Computed values

HSE06 gives GeS$_2$ (Fdd2) a volume of 28.8 Å³ per atom. Experiment gives GeS2 (Fdd2) a volume of 24.82 Å³/atom (diffraction).
HSEsol predicts that Ag2CdGeSe3Te (Cm) (-0.8% biaxial strain in the (010) plane) has a volume of 26.6 Å³ per atom.
PBEsol gives AgPtTi$_6$ (Pm-3) a volume of 15.8 Å³ per atom.
PET-OMAD-S (machine-learned potential) gives InTl$_3$K$_2$I$_6$ (C2) a volume of 41.1 Å³ per atom.
r²SCAN gives BaTeSe2 (P4mm) (-2% biaxial strain in the (001) plane) a volume of 30.8 Å³ per atom.
PBEsol predicts that AgYO$_2$ (P6$_3$/mmc) (P = 12 GPa) has a volume of 14.8 Å³ per atom.
LDA gives Sc$_4$La (I4/mmm) a volume of 25.0 Å³ per atom.
r²SCAN predicts that Cu$_2$PdLa (R3m) has a volume of 19.3 Å³ per atom.
r2SCAN+D3(BJ) gives InRh$_2$Ba (R-3m) a volume of 25.4 Å³ per atom.
LDA gives ZrGeO4 (Cmmm) (at 4 GPa) a volume of 10.6 Å³ per atom. In the lab, ZrGeO4 (I41/a) at ambient pressure shows a volume of 10.41 Å³/atom (diffraction).
BEEF-vdW predicts that NbTiSi$_2$As$_2$ (P4mm) has a volume of 16.1 Å³ per atom.
PET-OMAD-S+D3(BJ) (machine-learned potential) gives Hg$_2$Ag$_2$P$_2$Se$_7$S (P1) a volume of 22.3 Å³ per atom.
PBEsol gives LaNi4Cu (F-43m) a volume of 13.7 Å³ per atom.
optPBE-vdW predicts that Ga$_2$Na$_2$SeTe$_3$ (C2) has a volume of 32.8 Å³ per atom.
HISS predicts that CuZrGe (P6$_3$/mmc) has a volume of 16.2 Å³ per atom.
PET-OMat-S (machine-learned potential) predicts that Rh$_3$TiZr$_2$ (P4/mmm) has a volume of 16.8 Å³ per atom.
SevenNet-l3i5 (machine-learned potential) gives SnB2TiO6 (R-3) a volume of 11.4 Å³ per atom.
r2SCAN+SOC predicts that Pd$_3$ScMg$_2$ (P4/mmm) (uniaxially strained by -1.5% along [110]) has a volume of 16.4 Å³ per atom.
PBEsol predicts that MoBaAsO$_6$ (P312) (remark: doubtful) has a volume of 14.4 Å³ per atom.
r2SCAN+D3(BJ) predicts that Au$_2$P$_2$Se$_3$S (P1) has a volume of 23.1 Å³ per atom.
PET-OMAD-S (machine-learned potential) gives BiPbAu (F-43m) a volume of 27.9 Å³ per atom.
r²SCAN predicts that Bi$_2$Na$_2$O$_2$SSe (P4mm) (uniaxially strained by -0.75% along [001]) has a volume of 19.1 Å³ per atom.
PET-MAD-S 1.6 (machine-learned potential) gives AlIn$_2$ScN$_4$ (Amm2) (P = 4 GPa) a volume of 13.6 Å³ per atom.
SevenNet-l3i5 (machine-learned potential) predicts that PdPtHfSc (F-43m) has a volume of 18.2 Å³ per atom.
MACE-MPA-0 (machine-learned potential) predicts that PdNi2AuSn2 (Cmmm) has a volume of 18.3 Å³ per atom.
PBEsol predicts that Pb5Si7 (P3m1) has a volume of 27.3 Å³ per atom.
r2SCAN+D3(BJ) gives CdMgSrAs$_2$O$_8$ (R3) a volume of 12.4 Å³ per atom.
PBEsol predicts that Rh$_2$SrB$_2$N (I4/mmm) (P = 5 GPa) has a volume of 12.0 Å³ per atom.
vdW-DF2 predicts that Si7C (Pmm2) (-0.8% uniaxial strain along [100]) has a volume of 18.2 Å³ per atom.
r²SCAN gives Cu$_4$RhPtMg$_2$ (I4/mmm) a volume of 13.4 Å³ per atom.
r²SCAN gives Sc2S3 (R-3) (at 0.5 GPa) a volume of 21.6 Å³ per atom.
HSE06 predicts that Zn$_4$Hg$_2$S$_3$Se$_3$ (P3m1) (uniaxially strained by -1% along [0001]) has a volume of 23.4 Å³ per atom.